Simulation summary

Within DFT (PBEsol), ZrCo₂SiGe [I4mm] is found to have an enthalpy of formation of -0.71 eV per atom.

NiCo₂Sn₂ [Pmma] (in the NiCo₂Ge₂ lattice) was studied in DFT (PBEsol), where its reflectivity at 589 nm equals 53.35 %, its 589 nm refractive index equals 2.242, its Im(ñ) at 589 nm equals 2.951, its 193 nm refractive index equals 2.177 and its Im(ñ) at 193 nm equals 2.317.

SnPbSeTe [P4/nmm] (biaxially strained by -1.5% in the (001) plane) was studied in rev-vdW-DF2, where its out-of-plane strain normal to (001) equals 0.114 %.

Cd2PtSSe2 [P-3m1] was studied in r2SCAN meta-GGA, where its volumetric mass density equals 8.202 g cm⁻³, its ⟨d_NN⟩ equals 2.655 Å, its a-axis length equals 3.835 Å, its c-axis lattice parameter equals 9.697 Å and its Pt-site bond length averaged over the 6 nearest neighbours equals 2.599 Å.

Ti2MoAl3 [Cmmm] was studied in r2SCAN meta-GGA, where its a-axis length equals 4.063 Å, its lattice constant b equals 10.94 Å, its c-axis lattice parameter equals 4.212 Å, its volumetric mass density equals 4.837 g cm⁻³ and its ⟨d_NN⟩ equals 2.701 Å.

IrCu₅ [P4/mmm] was studied in PET-OMAD-S (machine-learned potential), where its C44 equals 104.0 GPa, its Poisson's ratio ν_H in the Hill approximation equals 0.332, its aggregate compressional wave velocity V_P equals 4.782 km/s, its S-wave velocity of the polycrystalline material equals 2.398 km/s and its Debye temperature from elastic constants equals 350.9 K.

Within DFT (PBEsol), Na₃AuTe₂ [I4₁32] is found to have an enthalpy of formation of -0.68 eV per atom.

Within r2SCAN meta-GGA, Ca4H6BrCl [C2/m] (+3% uniaxial strain along [010]) is found to have an average volume per atom of 14.8 Å³/atom.

LiNbIrAl [P4₂22] was studied in SCAN (remark: doubtful: it includes the strain energy of another functional's geometry), where its enthalpy of formation equals -0.42 eV per atom.

ordered Ta₁.₅Nb₀.₅O₅ [P1] (uniaxially strained by +3% along [100], zero transverse strain) was studied in r2SCAN meta-GGA, where its strain energy equals 6.842 meV/atom and its uniaxial normal stress (compression negative) equals 6.476 GPa.

Within PET-OMAD-S (machine-learned potential), theta-Al₂O₃ ([100], [010] shear strain component = +1.12%) is found to have a strain energy of 0.443 meV/atom and a shear component of the stress tensor of 1.334 GPa.

Experimentally, C14H4S12 (P-1) at ambient pressure has a volume of 15.67 Å³/atom (292 K, diffraction). C₁₄H₄S₁₂ [P1̄] (under 6 GPa pressure) was studied in PET-OMat-S+D3(BJ) (machine-learned potential), where its average volume per atom equals 11.9 Å³/atom.

When unstrained CO2 (solid, Pa-3) is measured, the density is 1564 kg/m³ (194.75 K, solid at sublimation point). CO₂ phase III (+1.2% uniaxial deformation along [100]) was studied in HSE06+D3, where its a-axis length equals 5.649 Å, its lattice constant b equals 4.957 Å, its c-axis lattice parameter equals 6.540 Å, its volumetric mass density equals 1.596 g cm⁻³, its ⟨d_NN⟩ equals 1.162 Å and its shortest center-to-vertex distance in the C coordination polyhedron equals 1.162 Å.

Within HSE06 hybrid DFT, ZnCdVN₃ [Cm] is found to have a theoretical E_g (direct) of 2.492 eV and a median of the optical transition energies of 5.753 eV.

Within MACE-MPA-0 (machine-learned potential), Al4CO4 [Cmc21] (+1.5% uniaxial strain along [001]) is found to have a strain energy of 1.354 meV/atom and a uniaxial normal stress (compression negative) of 2.331 GPa.

Within HSE06+D3(BJ), Sr₃In₂O₄Te₂ [R3̄m] (under 1.5 GPa pressure) (remark: doubtful: it relaxed to a cell whose proportions differ from the given one's by over 8%) is found to have a density of states N(E) averaged over approximately E_F ± 0.4 eV of 0.158 states/eV per atom.

Within r2SCAN meta-GGA, Ti4PbSiN2 [P-6m2] (on the lattice of Ti4SnSiN2) is found to have a density of states N(E) averaged over approximately E_F ± 0.2 eV of 0.599 states/eV per atom, an arithmetic mean of the Voigt and Reuss shear moduli of 87.47 GPa, a polycrystalline Young's modulus (Hill) of 225.4 GPa, a C11 of 269.1 GPa, a C12 of 102.4 GPa and a C13 of 142.5 GPa.

Within DFT-LDA, L12 Ag₃In (uniaxially strained by +3.6% along [111], zero transverse strain) is found to have a density of states N(E) averaged over approximately E_F ± 0.2 eV of 0.311 states/eV per atom, a mean Fermi velocity ⟨v_F⟩ of 12.00 10⁵ m/s, a strain energy of 12.62 meV/atom and a uniaxial normal stress (compression negative) of 5.939 GPa.

Within r2SCAN meta-GGA, Na₂MgHgF₆ [R3] is found to have an a-axis length of 5.555 Å, a c-axis lattice parameter of 30.11 Å, a volumetric mass density of 4.765 g cm⁻³ and a ⟨d_NN⟩ of 2.067 Å.

K3Ca2F7 [I4/mmm] was studied in DFT (PBEsol) (remark: doubtful), where its hole effective mass (harmonic mean over directions) equals 5.553 m0.

Fe₃Co₃Pt₄ [P3m1] was studied in HSE12s, where its total magnetic moment per atom equals 1.76 Bohr magnetons per atom.

Within r2SCAN meta-GGA, SrCo₂Al₉ [P6/mmm] is found to have a density of states N(E) averaged over approximately E_F ± 0.4 eV of 0.166 states/eV per atom.

ordered In₀.₂₅Sc₀.₇₅N [Imm2] was studied in PET-MAD-S 1.6 (machine-learned potential), where its enthalpy of formation equals -1.58 eV per atom.

Ga₅Al₃Te₃Se₅ [P3m1] was studied in MS2 (remark: doubtful: it includes the strain energy of another functional's geometry), where its enthalpy of formation equals -0.54 eV per atom.

Ta7Ag6 [R-3m] was studied in N12, where its enthalpy of formation equals 0.48 eV per atom.

Within HSE06 hybrid DFT, Cs₄RhO₄ [C2/m] is found to have a theoretical electronic band gap of 2.40 eV.

When FeN (F-43m) is measured, the volume is 9.99 Å³/atom (diffraction). FeN [I4/mmm] was studied in DFT (PBEsol), where its average volume per atom equals 8.1 Å³/atom.

BaZrF6 [Fm-3m] (-2.25% biaxial strain in the (110) plane, other dimensions held) was studied in DFT (PBEsol), where its optical absorption threshold at 10 per micron equals 7.564 eV, its reflectivity at 589 nm equals 3.345 %, its 589 nm refractive index equals 1.448, its Im(ñ) at 589 nm equals 0.000, its 193 nm refractive index equals 1.660 and its Im(ñ) at 193 nm equals 0.000.

Within optB88-vdW, Ge₇C [Pmm2] (remark: doubtful: it includes the strain energy of another functional's geometry) is found to have an enthalpy of formation of 0.28 eV per atom.

Within DFT (PBEsol), Zr₂Rh₄FeNi [Cmmm] is found to have an enthalpy of formation of -0.57 eV per atom.

Within r2SCAN meta-GGA, BaNi₄O₈ [R3̄m] is found to have an a-axis length of 5.669 Å, a c-axis lattice parameter of 19.03 Å, a volumetric mass density of 4.704 g cm⁻³ and a ⟨d_NN⟩ of 1.946 Å.

CaPtP₆ [C2/m] (in the SrPtP₆ lattice) was studied in r2SCAN meta-GGA, where its bulk elastic modulus equals 43 GPa.